SbGe2BiSe5 [P3m1] / rVV10 / theoretical VBM–CBM gap: 0.0 eV
cubic Rb2LuAgI6 [Fm-3m], keeping the K2LuAgI6 lattice / PBE+D3 / hole effective mass (harmonic mean over directions): 0.471 m_e
monoclinic SrAl6HfO12 [C2], biaxially strained by +0.75% in the (001) plane / SevenNet-l3i5+D3(BJ) (machine-learned potential) / E_strain: 0.504 meV per atom / average in-plane stress (tensile positive): 0.863 GPa
rhombohedral SnGeTe2 [R3m] / DFT-LDA / a: 4.257 Å / c-axis length: 21.10 Å / density ρ: 6.720 g cm⁻³ / mean NN distance: 2.953 Å
rhombohedral Cs2MnI6O18 [R-3] / PBE+U / a: 11.85 Å / c-axis length: 11.91 Å
Pb3HfZrTiO9 [P3m1], +2% biaxial strain in the (0001) plane / revPBE / electron effective mass: 0.50 m_e
rock-salt SrTe [Fm-3m], biaxially strained by +3% in the (001) plane / GW (G0W0@PBE) / theoretical VBM–CBM gap: 3.0 eV; vs experiment: unstrained SrTe (Fm-3m): smallest direct gap 3.6 eV (optical spectroscopy)
tetragonal TaRuCo2 [P4/mmm] / DFT (PBE) / K_0: 256 GPa
tetragonal Pb3Ti2O7 [I4/mmm], keeping the Pb3Zr2O7 lattice / r2SCAN meta-GGA / electron effective mass: 0.92 m_e
orthorhombic WMoIrAg [Pmm2] / DFT-LDA / longest Mo bond length in the first coordination shell: 2.819 Å
Th2GaH4 [I4/mcm] / r²SCAN+SOC / N(E) within ~0.4 eV of E_F: 0.233 states/eV per atom
monoclinic La2Ir2Ga3Sb3 [Cm], biaxially strained by +1% in the (001) plane / DFT (PBE) / a: 11.76 Å / unit cell dimension b: 4.691 Å / c-axis length: 9.290 Å / density ρ: 8.732 g cm⁻³ / mean NN distance: 2.666 Å / shortest Ir nearest-neighbour distance: 2.440 Å
tetragonal AgLi3H8N4 [I-4] / PET-OMAD-S (machine-learned potential) / formation enthalpy: -0.4 eV/atom
orthorhombic Hf3ZrN2 [Amm2] / DFT (PBEsol) / N(E) within ~0.4 eV of E_F: 0.444 states/eV per atom
monoclinic CrFeCo2N4 [Cm] / DFT-LDA / N(E) within ~0.2 eV of E_F: 0.718 states/eV per atom
ZnO [F-43m], +1% biaxial strain in the (111) plane / Tersoff (force field) / V/N: 12 Å³ per atom; vs experiment: unstrained ZnO (P63mc): volume 11.90 Å³/atom (298 K, diffraction)
Pt3CoSi4 [P21/m], +3% biaxial strain in the (010) plane, other dimensions held / DFT (PBEsol) / mean NN distance: 2.388 Å / shortest Si nearest-neighbour distance: 2.337 Å / longest Si bond length in the first coordination shell: 3.110 Å
Bi3AsSe6, atomically thin sheet, uniaxial strain of +1.2% parallel to the shortest primitive vector / PBE0@PBE (remark: doubtful) / conduction band minimum below the vacuum level: 4.8 eV
CrNbN2 [P4/mmm] / MACE-MPA-0 (machine-learned potential) / shear modulus (VRH average): 56.04 GPa / Hill-averaged Young's modulus: 155.3 GPa / elastic stiffness coefficient c11: 306.4 GPa / elastic stiffness coefficient c12: 263.2 GPa / elastic stiffness coefficient c13: 113.5 GPa / elastic stiffness coefficient c33: 452.9 GPa
rutile VO2, +2.25% shear, axes [001] and [110] / revTPSS / N(E) within ~0.2 eV of E_F: 0.481 states/eV per atom / spin polarization near E_F: 99.81 % / largest local spin magnetic moment μ_spin: 1.070 μ_B
tetragonal PbBaZr2O6 [P4/mmm] / DFT (PBEsol) / density ρ: 7.168 g cm⁻³ / mean NN distance: 2.249 Å / a: 4.164 Å / c-axis length: 8.323 Å / average distance from the Ba site to its 12 nearest neighbors: 2.948 Å
monoclinic GeSiN2O [P21], biaxially strained by +1.2% in the (001) plane / HSE06@PBE / theoretical VBM–CBM gap: 5.2 eV
monoclinic MgV2O6 [C2/m], pressurized to 8 GPa / DFT (PBEsol) / lowest zone-center optical phonon frequency (negative if imaginary): 179.8 cm-1 / relative permittivity ε_r (electronic contribution, averaged over directions): 5.801 / directionally averaged long-wavelength refractive index: 2.409
tetragonal Rb2HCl [P4/mbm] / DFT (PBEsol) (remark: doubtful: it includes the strain energy of another functional's geometry) / formation enthalpy: -1.0 eV/atom